r2SCAN meta-GGA run on Al2Ga3Zn5As5S5 [Pmm2] finished: electronic permittivity by r2SCAN = 7.50
r2SCAN meta-GGA run on Cu3PSe2S2 [Pc] finished: electronic permittivity by r2SCAN = 9.99
r2SCAN meta-GGA run on GaInF4 [Cc] finished: electronic permittivity by r2SCAN = 3.40
r2SCAN meta-GGA run on Zn2InGaO5 [P63/mmc] finished: electronic permittivity by r2SCAN = 4.07
r2SCAN meta-GGA run on HfRaS3 [Pnma] finished: electronic permittivity by r2SCAN = 7.78
r2SCAN meta-GGA run on NbTaMg4N6 [C2] finished: electronic permittivity by r2SCAN = 7.83
r2SCAN meta-GGA run on Al2ZnGeAs4 [Cmc21] finished: electronic permittivity by r2SCAN = 10.29
r2SCAN meta-GGA run on copper aluminium ditelluride [Pmc21] finished: electronic permittivity by r2SCAN = 8.31
r2SCAN meta-GGA run on germanium(II) sulfide [P21/m] finished: electronic permittivity by r2SCAN = 11.90; vs observed: GeS (Pnma): electronic permittivity 14.8 (along c)
r2SCAN meta-GGA run on LuBaHO2 [P3221] finished: electronic permittivity by r2SCAN = 4.13
r2SCAN meta-GGA run on 6H-carborundum [P63mc] finished: electronic permittivity by r2SCAN = 6.61; vs observed: electronic permittivity 6.7 (6H, 300 K)
r2SCAN meta-GGA run on orthorhombic indium(II) sulfide finished: electronic permittivity by r2SCAN = 8.87
r2SCAN meta-GGA run on Bi3InS6 [P21/m] finished: electronic permittivity by r2SCAN = 11.25
r2SCAN meta-GGA run on tungsten hexaazide [P-3] finished: electronic permittivity by r2SCAN = 3.31
r2SCAN meta-GGA run on bismuth sulphide [R-3m] finished: electronic permittivity by r2SCAN = 10.19; vs observed: Bi2S3 (orthorhombic, Pnma): electronic permittivity 10.9
r2SCAN meta-GGA run on arsenic anhydride [C2/c] finished: electronic permittivity by r2SCAN = 3.70
r2SCAN meta-GGA run on Ca8Cd7As6Se6 [Pm] finished: electronic permittivity by r2SCAN = 8.55
r2SCAN meta-GGA run on MgTe [Fm-3m] finished: electronic permittivity by r2SCAN = 7.50
r2SCAN meta-GGA run on In2TeS4 [I4/m] finished: electronic permittivity by r2SCAN = 7.31
r2SCAN meta-GGA run on Al2MgSi10O24 [P1] finished: electronic permittivity by r2SCAN = 1.94
r2SCAN meta-GGA run on orthorhombic lanthanum yttriate [Pnma] finished: electronic permittivity by r2SCAN = 4.25
r2SCAN meta-GGA run on MgBi4O9 [P2/c] finished: electronic permittivity by r2SCAN = 5.72
r2SCAN meta-GGA run on Al6Sc4MgO16 [Cm] finished: electronic permittivity by r2SCAN = 3.35
r2SCAN meta-GGA run on WRhBiO6 [P3] finished: electronic permittivity by r2SCAN = 7.17